| Compound | Symmetry | Case | Functional | Remark | Result | experiment |
|---|---|---|---|---|---|---|
| CrMn2Ni | Fm-3m, #225 | - | r²SCAN+rVV10 | doubtful: it includes the strain energy of another functional's geometry | energy of formation 0.23 eV per atom | - |
| epsilon-indium monoselenide | - | (0001) in-plane biaxial strain of +2.4% | r²SCANh | - | calculated smallest direct gap 0.805 eV | unstrained InSe (P-6m2): band gap = 1.31 eV (4 K, near-band-edge photoluminescence peak) |
| alpha-bismuth ferrite | - | -0.5% [0001] uniaxial strain | DFT (PBEsol) | - | lowest optical phonon at the zone centre (negative if imaginary) 90.32 cm⁻¹ | - |
| W2B | I4/mcm | -1.5% biaxial strain in the (110) plane | r2SCAN meta-GGA | - | lattice constant a 5.553 Å; lattice constant c 4.686 Å; density 17.41 g/cm³; mean distance to the nearest neighbour 2.362 Å; shortest distance from B to its first shell of neighbours 2.343 Å; longest distance from B to its first shell of neighbours 2.390 Å | unstrained W2B (C16, I4/mcm): a = 5.568, c = 4.744 Å; unstrained W2B (I4/mcm): density = 17.13 g/cm³ (X-ray density) |